{"formula": "trigonal InAl3PAs3", "sg": "P3m1", "xc": "DFT (r2SCAN)", "lattice constant a [Å]": 4.039, "lattice constant c [Å]": 13.34, "density [g/cm³]": 3.978, "mean distance to the nearest neighbour [Å]": 2.467}
{"formula": "tetragonal Hg2STe", "sg": "P-4m2", "case": "(001)-plane biaxial strain: +3%", "xc": "DFT (r2SCAN)", "lattice constant a [Å]": 4.566, "lattice constant c [Å]": 5.939, "density [g/cm³]": 7.520, "mean distance to the nearest neighbour [Å]": 2.681, "shortest distance from Hg to its first shell of neighbours [Å]": 2.636, "longest distance from Hg to its first shell of neighbours [Å]": 2.819}
{"formula": "trigonal InGa2P3", "sg": "P3m1", "case": "(0001)-plane biaxial strain: -1.6%", "xc": "DFT (r2SCAN)", "lattice constant a [Å]": 3.895, "lattice constant c [Å]": 9.814, "density [g/cm³]": 4.472, "mean distance to the nearest neighbour [Å]": 2.376, "shortest distance from Ga to its first shell of neighbours [Å]": 2.345, "longest distance from Ga to its first shell of neighbours [Å]": 2.379}
{"formula": "tetragonal TaAu4", "sg": "I4/mmm", "xc": "DFT (r2SCAN)", "lattice constant a [Å]": 2.936, "lattice constant c [Å]": 20.27, "density [g/cm³]": 18.41, "mean distance to the nearest neighbour [Å]": 2.879, "mean distance from Ta to its 12 nearest neighbours [Å]": 2.880}
{"formula": "CsVOBrCl3", "sg": "P1", "case": "-2% biaxial strain in the (100) plane", "xc": "DFT (r2SCAN)", "lattice constant a [Å]": 5.553, "lattice constant b [Å]": 6.171, "lattice constant c [Å]": 6.898, "density [g/cm³]": 3.201, "mean distance to the nearest neighbour [Å]": 2.265, "shortest distance from Cl to its first shell of neighbours [Å]": 2.249}
{"formula": "Ti3Se2S4", "sg": "C2/m", "xc": "r²SCAN+D3(BJ)", "lattice constant a [Å]": 5.970, "lattice constant b [Å]": 10.34, "lattice constant c [Å]": 5.854, "density [g/cm³]": 3.951, "mean distance to the nearest neighbour [Å]": 2.436, "β of the conventional cell [°]": 90.69}
{"formula": "KTlCu4Nb2S8", "sg": "Pm", "xc": "DFT-PBEsol", "lattice constant a [Å]": 5.458, "lattice constant b [Å]": 7.308, "lattice constant c [Å]": 9.376, "density [g/cm³]": 4.338, "mean distance to the nearest neighbour [Å]": 2.403, "β of the conventional cell [°]": 105.8}
{"formula": "rhombohedral Hf2Mn3Ga", "sg": "R-3m", "case": "(0001)-plane biaxial strain: -0.5%", "xc": "DFT (r2SCAN)", "lattice constant a [Å]": 4.854, "lattice constant c [Å]": 12.55, "density [g/cm³]": 11.51, "mean distance to the nearest neighbour [Å]": 2.582, "shortest distance from Hf to its first shell of neighbours [Å]": 2.846, "longest distance from Hf to its first shell of neighbours [Å]": 3.052}
{"formula": "trigonal ZrSn2S2Se4", "sg": "P3m1", "case": "under uniaxial strain of -2.4% in the [0001] direction", "xc": "r²SCAN+D3(BJ)", "lattice constant a [Å]": 3.773, "lattice constant c [Å]": 17.89, "density [g/cm³]": 5.337, "mean distance to the nearest neighbour [Å]": 2.646, "shortest distance from S to its first shell of neighbours [Å]": 2.569, "longest distance from S to its first shell of neighbours [Å]": 2.604}
{"formula": "BaMg2As2O8", "sg": "R-3", "case": "at 6 GPa", "xc": "DFT (r2SCAN)", "lattice constant a [Å]": 4.954, "lattice constant c [Å]": 21.89, "density [g/cm³]": 4.965, "mean distance to the nearest neighbour [Å]": 1.825, "shortest distance from Mg to its first shell of neighbours [Å]": 2.025, "longest distance from Mg to its first shell of neighbours [Å]": 2.061}
{"formula": "orthorhombic LaRhSi3", "sg": "Fmm2", "xc": "DFT (r2SCAN)", "lattice constant a [Å]": 6.043, "lattice constant b [Å]": 6.037, "lattice constant c [Å]": 9.872, "density [g/cm³]": 6.014, "mean distance to the nearest neighbour [Å]": 2.537, "mean distance from Rh to its 5 nearest neighbours [Å]": 2.386}
{"formula": "monoclinic Hg3As2I2", "sg": "C2/m", "xc": "r²SCAN+D3(BJ)", "lattice constant a [Å]": 12.85, "lattice constant b [Å]": 3.995, "lattice constant c [Å]": 8.648, "density [g/cm³]": 7.647, "mean distance to the nearest neighbour [Å]": 2.671, "β of the conventional cell [°]": 100.4}
{"formula": "rhombohedral CdZn2In2O6", "sg": "R3m", "xc": "hybrid DFT (HSE06)", "lattice constant a [Å]": 3.447, "lattice constant c [Å]": 43.17, "density [g/cm³]": 6.378, "mean distance to the nearest neighbour [Å]": 2.043}
{"formula": "orthorhombic NbMo4Si", "sg": "Amm2", "case": "under uniaxial strain of +1% in the [001] direction", "xc": "DFT (r2SCAN)", "lattice constant a [Å]": 3.226, "lattice constant b [Å]": 4.319, "lattice constant c [Å]": 13.31, "density [g/cm³]": 9.040, "mean distance to the nearest neighbour [Å]": 2.687, "shortest distance from Si to its first shell of neighbours [Å]": 2.697}
{"formula": "KRb3Sr4Bi4", "sg": "I4mm", "case": "+3.6% biaxial strain in the (001) plane", "xc": "hybrid DFT (HSE06)", "lattice constant a [Å]": 8.396, "lattice constant c [Å]": 16.86, "density [g/cm³]": 4.141, "mean distance to the nearest neighbour [Å]": 3.477, "shortest distance from Sr to its first shell of neighbours [Å]": 3.387, "longest distance from Sr to its first shell of neighbours [Å]": 3.412}
{"formula": "hexagonal Sc5C3N", "sg": "P6_3mc", "xc": "DFT (r2SCAN)", "lattice constant a [Å]": 3.740, "lattice constant c [Å]": 23.13, "density [g/cm³]": 3.257, "mean distance to the nearest neighbour [Å]": 2.137, "shortest distance from Sc to its first shell of neighbours [Å]": 2.058, "longest distance from Sc to its first shell of neighbours [Å]": 2.324}
{"formula": "LaOBr", "sg": "P4/nmm", "case": "at 1 GPa", "xc": "DFT (r2SCAN)", "lattice constant a [Å]": 4.144, "lattice constant c [Å]": 7.442, "density [g/cm³]": 6.103, "mean distance to the nearest neighbour [Å]": 2.692, "shortest distance from O to its first shell of neighbours [Å]": 2.393, "longest distance from O to its first shell of neighbours [Å]": 2.393, "lab value": "LaOBr (PbFCl type, P4/nmm) at ambient pressure: a = 4.159 Å, density 6.11 g/cm³ (X-ray density from lattice constants, X-ray diffraction)"}
{"formula": "orthorhombic palladium monosilicide", "case": "(100)-plane biaxial strain: -2.4%", "xc": "DFT (r2SCAN)", "lattice constant a [Å]": 5.723, "lattice constant b [Å]": 3.371, "lattice constant c [Å]": 5.992, "density [g/cm³]": 7.728, "mean distance to the nearest neighbour [Å]": 2.436, "shortest distance from Si to its first shell of neighbours [Å]": 2.436, "lab value": "PdSi (Pnma): a = 5.599, b = 3.381, c = 6.133 Å (diffraction, on the paper's own axes); unstrained PdSi (Pnma): density 7.69 g/cm³"}
{"formula": "orthorhombic In4AsSb3", "sg": "Pmm2", "case": "(001)-plane biaxial strain: -1%", "xc": "DFT (r2SCAN)", "lattice constant a [Å]": 4.513, "lattice constant b [Å]": 9.046, "lattice constant c [Å]": 6.500, "density [g/cm³]": 5.629, "mean distance to the nearest neighbour [Å]": 2.739, "shortest distance from Sb to its first shell of neighbours [Å]": 2.807}
{"formula": "α′-Ag3In", "sg": "Pm-3m", "case": "-1% uniaxial strain along [111]", "xc": "DFT (r2SCAN)", "remark": "doubtful: the k-mesh, or the interpolation on it, may be too coarse", "lattice constant a [Å]": 4.187, "density [g/cm³]": 9.919, "mean distance to the nearest neighbour [Å]": 2.946, "shortest distance from Ag to its first shell of neighbours [Å]": 2.946, "longest distance from Ag to its first shell of neighbours [Å]": 2.975, "mean transverse strain [%]": 0.448, "lab value": "unstrained Ag3In (Pm-3m): a = 4.144 Å (diffraction)"}
{"formula": "trigonal SrOs2O6", "sg": "P-31m", "case": "(0001)-plane biaxial strain: +1%", "xc": "DFT (r2SCAN)", "lattice constant a [Å]": 5.358, "lattice constant c [Å]": 5.056, "density [g/cm³]": 7.452, "mean distance to the nearest neighbour [Å]": 2.018, "shortest distance from Os to its first shell of neighbours [Å]": 1.951, "longest distance from Os to its first shell of neighbours [Å]": 1.951}
{"formula": "orthorhombic Cs2AgAs", "sg": "Cmcm", "case": "(001)-plane biaxial strain: +4.5%", "xc": "DFT (r2SCAN)", "lattice constant a [Å]": 11.68, "lattice constant b [Å]": 8.554, "lattice constant c [Å]": 6.226, "density [g/cm³]": 4.790, "mean distance to the nearest neighbour [Å]": 3.176, "shortest distance from Ag to its first shell of neighbours [Å]": 2.554}
{"formula": "orthorhombic Sr2HfS4", "sg": "Pbam", "case": "under uniaxial strain of -0.5% in the [010] direction", "xc": "DFT (r2SCAN)", "lattice constant a [Å]": 7.352, "lattice constant b [Å]": 11.88, "lattice constant c [Å]": 3.997, "density [g/cm³]": 4.584, "mean distance to the nearest neighbour [Å]": 2.659, "shortest distance from S to its first shell of neighbours [Å]": 2.502}
{"formula": "orthorhombic Zr3Co4Ge4", "sg": "Immm", "case": "(001)-plane biaxial strain: -2.4%", "xc": "DFT (r2SCAN)", "lattice constant a [Å]": 3.737, "lattice constant b [Å]": 6.428, "lattice constant c [Å]": 13.09, "density [g/cm³]": 8.450, "mean distance to the nearest neighbour [Å]": 2.449, "shortest distance from Ge to its first shell of neighbours [Å]": 2.329}